Calculations on Ta3Nb4P7 (C2/m) with MACE-MPA-0 (machine-learned potential) yield a minimum optical phonon frequency ω_min at the Γ point (imaginary modes negative) of 38.59 1/cm. With DFT (PBEsol), we obtain for orthorhombic Nb3ZrO8 (Pmm2) a cell volume per atom of 10 Å^3/atom. Calculations on cubic Li2CuAs (Fm-3m) with DFT (PBEsol) (remark: doubtful: the cell is unstable against strain in DFT) yield an elastic stiffness coefficient c11 of 40.28 GPa, an elastic stiffness coefficient c12 of 69.11 GPa and an elastic stiffness coefficient c44 of 68.93 GPa. Calculations on Hf4SSe6Te (Pm) with DFT (PBEsol) yield a calculated band-gap energy of 0.0 eV. With DFT (PBE), we obtain for GeSiO4 (I-4) (+2.4% biaxial strain in the (110) plane, other dimensions held) (remark: doubtful) a harmonic mean of the directional hole effective masses of 4.149 m_0. With DFT (LDA), we obtain for rhombohedral PtNi3Al4 (R3) a formation enthalpy of -0.8 eV/atom. With PBE+D3(BJ), we obtain for monoclinic Ga2AlPAs2 (C2) a calculated band-gap energy of 1.3 eV. Calculations on trigonal TiCrAlC (P-3m1) (+1% (0001) biaxial strain) with DFT (PBE) yield a lattice parameter a of 2.992 Å, a c lattice constant of 13.04 Å, a D_calc of 4.559 g/cm^3, a mean nearest-neighbour (NN) spacing of 2.201 Å, a shortest Cr–X distance (X in the first shell) of 2.000 Å and a longest Cr–X distance (X = first-shell neighbor) of 2.000 Å. With DFT (LDA), we obtain for SbTaC2 (R3m) a formation enthalpy of 0.7 eV/atom. Calculations on BeCo (Pm-3m) with revTPSS (remark: without LO-TO splitting) yield a highest optical phonon frequency at Γ of 557 1/cm. With DFT (PBEsol), we obtain for cubic perovskite rubidium lead iodide an electron effective mass m* of 0.17 m_0. With DFT (PBEsol), we obtain for trigonal Al3PAs2 (P3m1) (+0.5% (11-20) biaxial strain) (remark: doubtful) an electron effective mass m* of 0.32 m_0. With PET-OMat-S (machine-learned potential), we obtain for monoclinic SnGeS2 (Cm) a formation enthalpy of -0.3 eV/atom. With DFT (r2SCAN), we obtain for η2-AlCu (C2/m) (+1.5% uniaxial strain along [001]) a lattice parameter a of 12.00 Å, a cell length b of 4.051 Å, a c lattice constant of 6.957 Å, a D_calc of 5.452 g/cm^3, a mean nearest-neighbour (NN) spacing of 2.456 Å and a shortest Al–X distance (X in the first shell) of 2.379 Å. Experiment gives unstrained AlCu (η, C2/m) a density of 5.31 g/cm³. With PW91, we obtain for hexagonal diamond silicon (P63/mmc) a calculated band-gap energy of 0.5 eV. In the lab, it shows a band gap of 1.2 eV (4-layer polytype, optical transmission). With HSE06@PBE, we obtain for defect chalcopyrite HgIn2Te4 (I-4) a calculated minimum direct energy gap of 1.144 eV. Experimentally, it has a band gap of 0.86 eV.